DFT results

SrO3 (Aea2, No. 41) | MACE-MPA-0 (machine-learned potential) (remark: doubtful: it relaxed to a cell whose proportions differ from the given one's by over 8%) | B_0: 61 GPa
Li2MgCdAs2 (P-4m2, No. 115) | PBEsol | B_0: 51 GPa
TaNb3AsBi3 (Pmm2, No. 25) | PBEsol | B_0: 133 GPa
Lu2Se3 (C2/m) | PBEsol | B_0: 47 GPa
LaCeY6Ag4 (I4/mmm, No. 139) | MACE-MPA-0 (machine-learned potential) | B_0: 44 GPa
InAlSe2 (Cc, No. 9) | PBEsol (remark: doubtful: it relaxed to a cell whose proportions differ from the given one's by over 8%) | B_0: 27 GPa
full-Heusler TaRu2Al | PBEsol | B_0: 262 GPa
alpha-cristobalite SiO2 (P4_12_12, No. 92) | r2SCAN | B_0: 14 GPa; vs expt.: bulk modulus = 11.5 GPa (single crystal, X-ray diffraction under pressure)
ZrRuZn (P-62m, No. 189) | PBEsol | B_0: 162 GPa
LaYSe3 (Pnma, No. 62) | PET-OMat-S+D3(BJ) (machine-learned potential) | B_0: 57 GPa
Cu6ZnAl (P-6m2, No. 187) | PET-OMAD-S (machine-learned potential) | B_0: 138 GPa
Sc2PbTiO6 (R3, No. 146) | MACE-MPA-0 (machine-learned potential) | B_0: 139 GPa
CdZn3SeTe2S (Pm) | PBEsol | B_0: 55 GPa
SrCuGe2Si (I4mm, No. 107) | SevenNet-0 (machine-learned potential) | B_0: 66 GPa
Ta3Cu (Pm-3n, No. 223) | PBEsol | B_0: 204 GPa
Ru3CdSiGe (I4/mmm) | PET-OMat-S (machine-learned potential) | B_0: 177 GPa
Cd2Zn3SeTe4 (R3m, No. 160) | PET-OMAD-S+D3(BJ) (machine-learned potential) | B_0: 52 GPa
ZrVN2 (P-6, No. 174) | PET-MAD-S 1.6 (machine-learned potential) | B_0: 240 GPa
W3Si4 (I4/mmm, No. 139) | PBEsol | B_0: 246 GPa
Y2ScZn (P4mm, No. 99) | PET-OMat-S (machine-learned potential) | B_0: 48 GPa
Cs2AsBr5 (I4mm, No. 107) | PET-OMat-S (machine-learned potential) | B_0: 7 GPa
Ba2NiHg (R3m, No. 160) | PET-OMat-S (machine-learned potential) | B_0: 19 GPa
KAlSnO4 (I-4, No. 82) | SevenNet-0+D3(BJ) (machine-learned potential) | B_0: 37 GPa
Mg2CdZnSe4 (P-4m2, No. 115) | MACE-MPA-0 (machine-learned potential) | B_0: 46 GPa
PtAu (R-3m) | PBEsol | B_0: 230 GPa
Au2In5Sn3 (P1, No. 1) | PBEsol | B_0: 60 GPa
CsVCl6 (R-3, No. 148) | PET-OMAD-S (machine-learned potential) | B_0: 10 GPa
YPtSb (F-43m) | PBEsol | B_0: 111 GPa
TiPtSi (P6_3mc, No. 186) | r2SCAN | B_0: 174 GPa
ZrZn6 (Fm-3m, No. 225) | PBEsol | B_0: 75 GPa
B3GaAlSb5 (R3m) | PET-OMAD-S (machine-learned potential) | B_0: 72 GPa
SrBeAsH (P3m1) | MACE-MPA-0 (machine-learned potential) | B_0: 67 GPa